DFT results

We ran PET-MAD-S 1.6 (machine-learned potential) on FrRbKH3 (C2/m) and found that its shear modulus (Hill average) is 9.45 GPa, its Young's modulus (Hill average) is 23.11 GPa, its highest zone-centre vibration of the computed cell is 725.8 cm⁻¹, its energy of mixing from FrK2H3 and FrRb2H3 in the P-3m1 structure is 1.496 meV/atom, its Poisson's ratio (Hill average) is 0.223 and its longitudinal speed of sound in a polycrystal is 2.771 km/s.
We ran r2SCAN+D3(BJ) on VO2 (P63/mmc) and found that its magnetic moment is 0.28 μB/atom.
We ran HSE06+D3(BJ) on SnPtS4 (P-3m1) (at 2 GPa) and found that its calculated smallest direct gap is 2.145 eV.
We ran HSE06 on Sc3PdGa5 (P-62m, hexagonal) and found that its formation energy is -0.84 eV/atom.
We ran r2SCAN on Cu5As (Cmmm, orthorhombic) (using the Fe5As cell parameters) (remark: doubtful: it relaxed to a cell whose proportions differ from the given one's by over 8%) and found that its density of states within about 0.2 eV of the Fermi level is 0.277 states/eV per atom.
We ran HSE06+BSE on chalcopyrite beryllium silicon nitride (I-42d, tetragonal) (+2% biaxial strain parallel to (110)) and found that its refractive index at 589 nm with excitons is 2.187.
We ran HSE06+BSE on Bi2WO6 (Aea2) (at 2 GPa) and found that its binding energy of the lowest direct exciton is 0.379 eV and its refractive index at 589 nm with excitons is 2.502.
When Ba2AuO2F (R-3m, rhombohedral) is calculated with HSE06, the lowest optical phonon at the zone centre (negative if imaginary) is 42.45 cm⁻¹.
We ran PBEsol on ordered SrSe0.5Te0.5 (P4/mmm, tetragonal) and found that its volume is 33.2 Å³/atom.
We ran HSE06 on Rb2CuAgZn2Se4 (C2/m) (-2.4% uniaxial strain along [100], other dimensions held) and found that its calculated band gap is 2.71 eV.
We ran r2SCAN on Cu3N (copper nitride) (Pm-3m, cubic) and found that its volume is 13.6 Å³/atom. In the lab, it shows a volume of 13.87 Å³/atom (diffraction).
We ran HISS+SOC on Ti2Cd (I4/mmm, tetragonal) (using the Ti2Ir cell parameters) and found that its density of states within about 0.2 eV of the Fermi level is 0.357 states/eV per atom and its mean Fermi velocity is 5.535 10⁵ m/s.
When Ca2AuO2I (R-3m, rhombohedral) is calculated with LDA (remark: doubtful: it includes the strain energy of another functional's geometry), the formation energy is -2.17 eV/atom.
When SrLa2Hg3 (P4/mmm, tetragonal) (sheared by +4.5% between the [100] and [001] axes) is calculated with vdW-DF3-opt1, the density of states within about 0.2 eV of the Fermi level is 1.010 states/eV per atom, the energy relative to the unstrained cell is 4.609 meV/atom and the shear stress is 1.121 GPa.
When awaruite (Ni3Fe) (ε_[110] = -1%, uniaxial) is calculated with PBEsol, the volume is 10.6 Å³/atom. When unstrained Ni3Fe (Pm-3m) is measured, the volume is 11.14 Å³/atom (diffraction).
We ran PBEsol on SrCaW2O8 (I-4, tetragonal) and found that its transverse speed of sound in a polycrystal is 2.264 km/s and its elastic Debye temperature is 315.9 K.
When Nb2CuSn (P4/mmm, tetragonal) is calculated with PBEsol (remark: doubtful), the mean Fermi velocity is 5.098 10⁵ m/s.
We ran r2SCAN on AlSb (aluminum antimonide) (P42/mnm, tetragonal) and found that its calculated smallest direct gap is 1.297 eV. As measured, AlSb (F-43m) has a smallest direct gap of 2.3 eV (300 K).
We ran r2SCAN on Li2CdSiS2Te2 (Fmm2, orthorhombic) (remark: doubtful) and found that its hole mass (harmonic mean over directions) is 0.644 m_e.
We ran r2SCAN on In6WO12 (R-3, rhombohedral) (ε_[0001] = -1.2%, uniaxial) and found that its energy relative to the unstrained cell is 1.183 meV/atom and its uniaxial stress, positive in tension is -2.587 GPa.
We ran PBEsol on AuCu2Sn (Amm2, orthorhombic) and found that its elastic Debye temperature is 190.7 K.
We ran HSE06 on CsAgSiF6 (P312, trigonal) and found that its calculated band gap is 5.44 eV.
We ran r2SCAN+D4 on Ca3BAsO3 (P63/mmc, hexagonal) and found that its hole mass (harmonic mean over directions) is 0.837 m_e.
We ran r2SCAN on orthorhombic lanthanum indate (ε_[100] = -1.5%, uniaxial) and found that its static dielectric constant is 25.0. In the lab, unstrained LaInO3 (perovskite, Pnma) shows a static permittivity of 39.